Q: What does PBE give for O7Pb3Zr2 in I4/mmm, tetragonal?
A: The volume is 15 Å3/atom.

Q: What does rev-vdW-DF2 give for AlB5N6 in Amm2, orthorhombic (under 1 GPa)?
A: The volume is 9 Å3/atom.

Experimentally, LaO4Ta (Cmc21) has a volume of 13.61 Å³/atom (diffraction).
Q: What does PBE give for LaO4Ta in P-4m2, tetragonal?
A: The volume is 13 Å3/atom.

Q: What does MACE-MPA-0 (machine-learned potential) give for EuSnZn in Immm, orthorhombic?
A: The volume is 26 Å3/atom.

Q: What does SevenNet-l3i5 (machine-learned potential) give for Mg2O5Zn3 in Cm, monoclinic?
A: The volume is 12 Å3/atom.

Task: estimate the PBEsol result for Co8FeNi in P3m1, trigonal.
Answer: volume 10 Å3/atom

Task: estimate the GFN1-xTB (tight binding) result for As5Ga6P in Cm, monoclinic (-1.5% isotropic strain within the (001) plane).
Answer: volume 23 Å3/atom

Q: What does GFN1-xTB (tight binding) give for Al2As3Ga2Sb in Fmm2, orthorhombic (under 2 GPa)?
A: The volume is 23 Å3/atom.

Measurements on unstrained CCaFKO3 (P-6m2) find a volume of 14.34 Å³/atom (295 K, diffraction).
Q: What does PBE give for CCaFKO3 in P-6m2, hexagonal (+1% isotropic strain within the (0001) plane)?
A: The volume is 15 Å3/atom.

In the lab, unstrained CuAlO2 (R-3m) shows a volume of 10.04 Å³/atom (diffraction).
Q: What does PBEsol give for delafossite CuAlO2 in R-3m (-0.8% biaxial strain in the (0001) plane)?
A: The volume is 10 Å3/atom.

Task: estimate the MACE-MPA-0 (machine-learned potential) result for NbO6Pb2Sc in Amm2, orthorhombic.
Answer: volume 15 Å3/atom

Task: estimate the GFN1-xTB (tight binding) result for AlAs2Ga3In4P6 in Pm, monoclinic (-1.6% isotropic strain within the (001) plane).
Answer: volume 24 Å3/atom

Task: estimate the PBEsol result for PtNi3Al4 in Cmmm.
Answer: volume 12 Å3/atom

As measured, unstrained CrGeTe3 (R-3) has a volume of 27.36 Å³/atom (270 K, diffraction).
Task: estimate the SevenNet-l3i5+D3(BJ) (machine-learned potential) result for CrGeTe3 in R-3, rhombohedral (+2% isotropic strain within the (0001) plane).
Answer: volume 27 Å3/atom

Experimentally, InSb (F-43m) at ambient pressure has a volume of 34.12 Å³/atom (diffraction).
Q: What does PBEsol give for InSb in R-3m, rhombohedral (under 2 GPa)?
A: The volume is 25 Å3/atom.

Q: What does PBE give for Cd3S2Se2Zn in Pm, monoclinic (uniaxial strain ε = +0.75% along [010])?
A: The volume is 26 Å3/atom.